Task: estimate the DFT-PBE result for wurtzite zinc sulfide (B4-type starting model).
Answer: bulk modulus 70 GPa
Experimentally, ZnS (P63mc) has a bulk modulus of 80 GPa (energy-dispersive x-ray diffraction in a diamond anvil cell).

Q: What does DFT-PBEsol give for In2SeS (Pmn21)?
A: The formation energy is -0.50 eV per atom.

Task: estimate the DFT-PBE result for trigonal HgSbS$_2$ (P3m1, No. 156).
Answer: formation energy 0.06 eV per atom

Task: estimate the DFT-PBE result for tetragonal Co$_2$B (dicobalt boride) (I4/mcm, No. 140) (ε$_{biax}$ = -1.5% in the (001) plane).
Answer: density of states within about 0.2 eV of the Fermi level 0.925 states/eV per atom, spin polarisation near the Fermi level -46.45 %, largest spin moment on one atom 1.041 μB, energy relative to the unstrained cell 5.386 meV/atom and mean in-plane stress, positive in tension -7.095 GPa
When unstrained Co2B (tetragonal CuAl2-type, I4/mcm) is measured, the ordered moment is 0.8 μB (for Co).

Task: estimate the HSE06@PBE result for monoclinic K$_2$SnGeI$_6$ (Pm, No. 6).
Answer: calculated band gap 2.52 eV

Q: What does DFT-PBE give for trigonal TiNb$_3$C$_2$N$_2$ (P3m1, No. 156) (ε$_{biax}$ = -0.5% in the (0001) plane)?
A: The density of states within about 0.4 eV of the Fermi level is 0.527 states/eV per atom, the energy relative to the unstrained cell is 1.153 meV/atom and the mean in-plane stress, positive in tension is -3.221 GPa.

Q: What does MACE-MPA-0 (machine-learned potential) give for monoclinic Mg$_4$Ni$_3$ (C2/m, No. 12) ((001) in-plane biaxial strain of -4.5%, no out-of-plane cell relaxation)?
A: The energy relative to the unstrained cell is 32.71 meV/atom and the mean in-plane stress, positive in tension is -7.788 GPa.

Q: What does DFT-PBEsol give for m-lithium zirconate (remark: without LO-TO splitting)?
A: The highest zone-center phonon frequency is 723 cm⁻¹.

Q: What does PET-OMat-S (machine-learned potential) give for hexagonal Ni$_6$BSi$_2$ (P$\bar{6}$2m, No. 189)?
A: The formation energy is -0.48 eV per atom.

Task: estimate the DFT-PBEsol result for HfZrO4 (P-4m2) (-1.6% biaxial strain in the (001) plane).
Answer: energy relative to the unstrained cell 11.11 meV/atom and mean in-plane stress, positive in tension -9.981 GPa

Task: estimate the DFT-PBEsol result for orthorhombic MgAgN (Pnma, No. 62) (-0.8% [100] uniaxial strain).
Answer: density of states within about 0.4 eV of the Fermi level 0.162 states/eV per atom, energy relative to the unstrained cell 0.167 meV/atom and uniaxial stress, positive in tension -0.539 GPa

Q: What does MACE-MPA-0 (machine-learned potential) give for hexagonal TaW$_2$N$_3$ (P$\bar{6}$2c, No. 190)?
A: The elastic constant C44 is 135.8 GPa, the Poisson's ratio (Hill average) is 0.334, the longitudinal speed of sound in a polycrystal is 6.397 km/s, the transverse speed of sound in a polycrystal is 3.192 km/s and the elastic Debye temperature is 492.4 K.